Simulation summary

With DFT-LDA, we obtain for Na2YBiTe4 [P2/m] (remark: doubtful: it includes the strain energy of another functional's geometry) a ΔHf of -0.90 eV/atom.
With rSCAN, we obtain for PbAg2Se2 [P-3m1] (remark: doubtful: it includes the strain energy of another functional's geometry) a ΔHf of -0.31 eV/atom.
With DFT-LDA, we obtain for Pb2Zn4S5Se [R3m] (remark: doubtful: it includes the strain energy of another functional's geometry) a ΔHf of -0.60 eV/atom.
Calculations on Hf3Au2 [I4/mmm] with optB86b-vdW yield a ΔHf of -0.41 eV/atom.
With rMS-RPBEl, we obtain for ordered CdSe0.5Te0.5 [P3m1] a ΔHf of -0.49 eV/atom.
Calculations on D019 titanium trialuminide with LAK (remark: doubtful: it includes the strain energy of another functional's geometry) yield a ΔHf of -0.35 eV/atom. Experiment gives TiAl3 (I4/mmm) a formation enthalpy of -148 kJ/mol (at 298 K, by direct reaction calorimetry).
Calculations on Ti2NbCN2 [Imm2] with HSE yield a ΔHf of -1.41 eV/atom.
Calculations on Pd2In2Sn [P-3m1] with GAM yield a ΔHf of -0.41 eV/atom.
With HSE, we obtain for LaCu2Si [R-3m] a ΔHf of -0.42 eV/atom.
With r²SCAN, we obtain for Rb2K2Au4Se3S [Imm2] a ΔHf of -0.86 eV/atom.
Calculations on NaRbK2OI2 [I4mm] with N12 yield a ΔHf of -1.19 eV/atom.
With BEEF-vdW, we obtain for YTiBr2Cl4 [P1] a ΔHf of -1.97 eV/atom.
With r2SCAN+D3(BJ), we obtain for CdZn3S4 [Amm2] (remark: doubtful: it includes the strain energy of another functional's geometry) a ΔHf of -0.96 eV/atom.
Calculations on ScLiSSe [R3m] with r²SCAN yield a ΔHf of -1.90 eV/atom.
Calculations on NaZn2GaO4 [I-42m] with RPA@r2SCAN (remark: doubtful: the k-mesh, or the interpolation on it, may be too coarse) yield a ΔHf of -1.89 eV/atom.
With GGA-PBEsol, we obtain for ScIn2AlN4 [C2/m] a ΔHf of -0.66 eV/atom.
Calculations on Pt3In [Cmmm] with PET-OMat-S (machine-learned potential) yield a ΔHf of -0.29 eV/atom.
With PET-OMat-S (machine-learned potential), we obtain for Hf2ZrAu3Ag3Zn3 [Imm2] a ΔHf of -0.29 eV/atom.
Calculations on Lu2Cu2S2TeSe [Cm] with GAM yield a ΔHf of -0.80 eV/atom.
Calculations on Hf2NbV5S12 [P1] with GGA-PBEsol yield a ΔHf of -1.04 eV/atom.
Calculations on ordered Mg0.25Zn0.75O [P-43m] with GGA-PBEsol yield a ΔHf of -1.76 eV/atom.
Calculations on ScZrNi2 [P4/mmm] with OFR2 yield a ΔHf of -0.42 eV/atom.
Calculations on SiGeN2O [P21] with MS1 yield a ΔHf of -1.15 eV/atom.
Calculations on ordered Ge0.8Sn0.2 [R3m] with optB88-vdW yield a ΔHf of 0.04 eV/atom.
Calculations on CaScPt2Zn [I-4m2] with r2SCAN+SOC yield a ΔHf of -0.96 eV/atom.
Calculations on Zn3Si [Pmmm] with HSE (remark: doubtful: it includes the strain energy of another functional's geometry) yield a ΔHf of 0.22 eV/atom.
With AM05+SOC, we obtain for GeSi4C4Sn [I-4] (remark: doubtful: it includes the strain energy of another functional's geometry) a ΔHf of 0.18 eV/atom.
Calculations on TiTaMnPt [F-43m] with RPA@PBEsol (remark: doubtful: it includes the strain energy of another functional's geometry) yield a ΔHf of -0.38 eV/atom.
Calculations on PbSi2Ge2 [Cm] with SOGGA yield a ΔHf of 0.20 eV/atom.
With rev-vdW-DF2, we obtain for PtS2Cl2 [C2/m] a ΔHf of -0.52 eV/atom.
With r²SCAN, we obtain for Co2GaGe [Fm-3m] a ΔHf of -0.08 eV/atom.
With SevenNet-0 (machine-learned potential), we obtain for VZn3 [Pm-3m] a ΔHf of -0.04 eV/atom.